DFT results

When AlBN2 in R3m (under uniaxial strain of +1% in the [0001] direction, other dimensions fixed) is calculated with DFT-LDA, the E_strain is 1.686 meV per atom and the uniaxial stress (tension positive) is 6.758 GPa. When SrCa3Si8 in C222 (uniaxial [010] strain of -1.2%) is calculated with r²SCAN, the mean atomic volume is 21 Å³/atom. When AuO2 in I41/amd is calculated with MACE-MPA-0 (machine-learned potential), the mean atomic volume is 15 Å³/atom. When TaNb3P4 in Cmmm is calculated with PET-OMat-S (machine-learned potential), the bulk modulus K is 179 GPa. When HfZrO4 in I-4m2 (+4.5% shear strain between [110] and [001]) is calculated with GGA-PBEsol, the softest optical mode frequency at q = 0 (negative if unstable) is 125.5 1/cm, the relative permittivity ε_r (electronic contribution, averaged over directions) is 4.337 and the static refractive index n(0) averaged over directions is 2.083. When cubic BaTiO3 in Pm-3m (under uniaxial strain of +1% in the [110] direction, other dimensions fixed) is calculated with r²SCAN, the mean nearest-neighbour (NN) spacing is 2.167 Å, the minimum first-shell distance around Ti is 1.997 Å and the longest Ti bond length in the first coordination shell is 2.007 Å. When BaSrMgReO6 in F-43m (uniaxial [001] strain of +0.75%) is calculated with PET-OMat-S (machine-learned potential), the E_strain is 0.346 meV per atom and the uniaxial stress (tension positive) is 1.082 GPa. When Ruddlesden–Popper Ba3Zr2O7 is calculated with GGA-PBE, the mass per unit volume is 5.956 g/cc, the mean nearest-neighbour (NN) spacing is 2.278 Å, the a is 4.231 Å, the cell parameter along the c axis is 22.00 Å and the average distance from the Ba site to its first coordination shell is 2.947 Å. When a sheet of InGaSe2 (+2% biaxial strain in its plane) is calculated with GLLB-SC, the calculated energy gap is 2.5 eV. When trigonal Te in P3121 (uniaxial [1-100] strain of +1.2%) is calculated with GGA-PBEsol, the E_strain is 0.321 meV per atom and the uniaxial stress (tension positive) is 0.370 GPa. We ran GGA-PBEsol on InGaAsSb in R3m (under uniaxial strain of +1.5% in the [11-20] direction, other dimensions fixed) and found that its E_strain is 1.833 meV per atom and its uniaxial stress (tension positive) is 1.385 GPa. When TiTaTe4 in P-3m1 (uniaxial [11-20] strain of -3%) is calculated with PBE+D3(BJ), the a is 3.655 Å, the cell parameter along the c axis is 13.09 Å, the mass per unit volume is 8.264 g/cc, the mean nearest-neighbour (NN) spacing is 2.753 Å, the minimum first-shell distance around Te is 2.727 Å and the longest Te bond length in the first coordination shell is 2.791 Å. When a nanosheet of VReS4 is calculated with PET-OMat-S (machine-learned potential), the ΔH_f is -0.8 eV atom⁻¹. We ran SevenNet-0 (machine-learned potential) on VP2 in C2/m and found that its mean atomic volume is 14 Å³/atom. We ran MACE-MPA-0+D3(BJ) (machine-learned potential) on In4PAsSb2 in P3m1 (-2.25% biaxial strain in the (0001) plane) and found that its E_strain is 9.651 meV per atom and its mean in-plane stress (negative in compression) is -2.268 GPa. We ran MACE-MPA-0 (machine-learned potential) on K2RuCl3Br3 in R3m and found that its softest optical mode frequency at q = 0 (negative if unstable) is -33.36 1/cm. We ran HSE06@PBE on Cd4Se3S in P-43m ((001) in-plane biaxial strain of +0.5%) and found that its calculated energy gap is 1.4 eV. We ran GGA-PBE on fcc Ag and found that its mean atomic volume is 18 Å³/atom. Measurements on it find a volume of 17.05 Å³/atom (293 K, diffraction). We ran GGA-PBEsol on Si3GeSn2 in Imm2 (uniaxial [010] strain of +3%) and found that its electronic density of states near the Fermi level (within about 0.2 eV) is 0.142 states/eV per atom, its E_strain is 5.925 meV per atom and its uniaxial stress (tension positive) is 2.348 GPa. We ran GGA-PBE on TiWO5 in Pmn21 (uniaxial [010] strain of +1%) and found that its E_strain is 0.506 meV per atom and its uniaxial stress (tension positive) is 1.120 GPa. We ran PET-OMat-S (machine-learned potential) on CdZnAs4 in F222 and found that its bulk modulus K is 37 GPa. We ran PBE+D3(BJ) on ZrTiN2I2 in Pmm2 and found that its a is 3.626 Å, its lattice parameter b is 4.010 Å, its cell parameter along the c axis is 9.126 Å, its mass per unit volume is 5.269 g/cc, its mean nearest-neighbour (NN) spacing is 2.335 Å and its minimum first-shell distance around I is 2.827 Å. We ran GGA-PBE on AlInN2 in R-3m and found that its mean atomic volume is 11 Å³/atom. When PdAu2In3 in P3m1 is calculated with GGA-PBEsol, the mean atomic volume is 21 Å³/atom.